DFT results

With r²SCAN, we obtain for RbK3Ge2As4 (space group Cm, monoclinic) (uniaxially strained by -1% along [100]) a lattice constant a of 15.11 angstrom, a b of 6.582 angstrom, a lattice parameter c of 7.114 angstrom, a calculated density of 3.415 g/cm3, an average nearest-neighbor distance of 2.850 angstrom and a shortest bond length from Rb to its first coordination sphere of 3.469 angstrom. With r²SCAN, we obtain for NaGeCl3 (space group R3c, rhombohedral) ((0001)-plane biaxial strain: +0.75%) a lattice constant a of 7.238 angstrom, a lattice parameter c of 19.90 angstrom, a calculated density of 2.229 g/cm3, an average nearest-neighbor distance of 2.450 angstrom, a shortest bond length from Cl to its first coordination sphere of 2.373 angstrom and a d_max from Cl to its first coordination shell of 2.373 angstrom. Calculations on vanadium(III) oxychloride (VOCl) (space group Pmmn, orthorhombic) with r2SCAN+D3(BJ) yield a lattice constant a of 3.320 angstrom, a b of 3.739 angstrom, a lattice parameter c of 7.889 angstrom, a calculated density of 3.472 g/cm3, an average nearest-neighbor distance of 2.094 angstrom and a mean V–neighbor distance (4 nearest neighbors) of 2.022 angstrom. In the lab, it shows a = 3.295 Å (powder X-ray Rietveld refinement, on the paper's own axes) and a density of 3.44 g/cm³ (FeOCl type, 298 K, pycnometer). Calculations on NiAlSb (space group F-43m) with r²SCAN yield a lattice constant a of 5.915 angstrom, a calculated density of 6.659 g/cm3 and an average nearest-neighbor distance of 2.561 angstrom.